Calculated properties

Compound & Symmetry & Case & Theory & Remark & Result & measured \\
\hline
GaIn₂N₃ & P-3m1 & (0001) in-plane biaxial strain of +3% & r2SCAN meta-GGA & - & V/N 12.1 Å³ per atom & - \\
hcp Mg & P63/mmc & - & DFT (PBEsol) & - & V/N 22.5 Å³ per atom & volume = 23.24 Å³/atom (diffraction) \\
calcium metatantalate & P-31m & - & DFT (PBEsol) & - & computed bandgap 4.16 eV & CaTa2O6 (phase not stated): band gap = 4.0 eV \\
fluorite-type PtAl2 & Fm-3m & +3% biaxial strain in the (110) plane & revPBE & doubtful & energy difference ΔE with respect to the unstrained lattice 13.82 meV per atom & - \\
delafossite RhAgO₂ & R-3m & - & DFT (PBE) & - & conduction-band effective mass 0.43 m0 & - \\
B2 LaMg & Pm-3m & - & DFT-LDA & - & DOS within ~0.2 eV of EF 0.944 states/eV per atom; Fermi velocity averaged over the Fermi surface 3.988 10⁵ m/s; isotropically averaged Drude plasma energy 4.067 eV; direction-averaged resistivity scaling figure of merit (ρ0λ) 13.44 10⁻¹⁶ Ω m² & - \\
diamond cubic elemental tin & - & (110) in-plane biaxial strain of -0.8% & r2SCAN meta-GGA & - & mass density 5.628 g/cm^3; mean NN distance 2.829 Å; d_min(Sn–first shell) 2.829 Å; largest Sn–ligand distance in the first coordination shell 2.838 Å; perpendicular strain ε⊥ along the (110) normal 0.497 % & unstrained Sn (gray tin, Fd-3m): density = 5.75 g/cm³ \\
AlCu₂Ni & P2/m & - & PET-OMAD-S (machine-learned potential) & without LO-TO splitting & highest-frequency Γ mode without LO–TO splitting 336 cm⁻¹ & - \\
Hf₂Ge & I4/mcm & (001) in-plane biaxial strain of +0.75% & SevenNet-l3i5 (machine-learned potential) & - & V/N 19.6 Å³ per atom & - \\
W3Ru & Pm-3m & - & DFT (PBEsol) & - & V/N 15.2 Å³ per atom & - \\
Cu3Au-type SnPt₃ & - & (001) in-plane biaxial strain of +2% & r2SCAN meta-GGA & - & in-plane ρλ product 37.50 10⁻¹⁶ Ω m²; bulk resistivity × MFP, c direction 28.23 10⁻¹⁶ Ω m²; energy difference ΔE with respect to the unstrained lattice 9.088 meV per atom; average in-plane stress (σxx + σyy)/2 (tensile > 0) 4.278 GPa & - \\
Al₃BN₂P₂ & P-4m2 & uniaxial strain ∥ [001]: +2.4%, transverse dimensions constant & r2SCAN meta-GGA & - & computed bandgap 0.56 eV & - \\